We ran DFT-PBEsol on Zr2MnIr2CuAl2 in Fmm2, orthorhombic and found that its V/N is 14.9 A^3/atom.

We ran DFT-r2SCAN on the Sr-Au-Ag compound Sr2Au3Ag4 in Fmmm, orthorhombic ([001] axis strained uniaxially by -1.5%) and found that its V/N is 21.6 A^3/atom.

When the Sr-Ca-La-Ni compound Sr2CaLaNi8 in R3m, rhombohedral (at 8 GPa) is calculated with DFT-PBEsol, the V/N is 14.6 A^3/atom.

When the vanadium nitride V4N in Pm-3m, cubic ((110)-plane biaxial strain: +0.5%) is calculated with r²SCAN+rVV10, the V/N is 11.8 A^3/atom.

When the Zr-Pd compound ZrPd8 in I4/mmm, tetragonal is calculated with MS-B86bl, the V/N is 15.3 A^3/atom.

We ran DFT-r2SCAN on Ga7P4Sb3 in R3m, rhombohedral and found that its V/N is 23.8 A^3/atom.

When Pt7Cu in Fm-3m (+2% biaxial strain in the (001) plane) is calculated with MEAM (force field), the V/N is 14.9 A^3/atom. Experiment gives unstrained Pt7Cu (Fm-3m) a volume of 14.77 Å³/atom (diffraction).

We ran DFT-HSE06 on the beryllium cadmium telluride BeCd6Te7 in R3, rhombohedral and found that its V/N is 33.1 A^3/atom.

When the Ni-Co-Ag compound NiCo6Ag in P4/mmm, tetragonal (at 6 GPa) is calculated with MACE-MPA-0 (machine-learned potential), the V/N is 11.5 A^3/atom.

We ran DFT-r2SCAN on La2Ag3Pd in Pmm2 and found that its V/N is 24.2 A^3/atom.

When the cesium lithium selenide CsLiSe in Cmcm, orthorhombic is calculated with DFT-r2SCAN, the V/N is 39.0 A^3/atom.

When the Ti-Ir-Co-Pt compound TiIrCoPt in F-43m, cubic is calculated with DFT-r2SCAN, the V/N is 14.4 A^3/atom.

We ran DFT-HSE06 on MoNi3 in Pmmn (+2.4% biaxial strain in the (010) plane) and found that its V/N is 11.8 A^3/atom. In the lab, unstrained MoNi3 (Pmmn) shows a volume of 11.90 Å³/atom (diffraction).

We ran DFT-PBEsol on the Hf-Au-Zn compound HfAu5Zn4 in P4/mmm, tetragonal ((001)-plane biaxial strain: +2%) and found that its V/N is 16.1 A^3/atom.

When the lanthanum aluminum selenide LaAlSe2 in Cm, monoclinic (at 6 GPa) is calculated with DFT-PBEsol, the V/N is 22.1 A^3/atom.

We ran SevenNet-l3i5 (machine-learned potential) on Cu2ZnSnSe3Te in Cm, monoclinic and found that its V/N is 25.2 A^3/atom.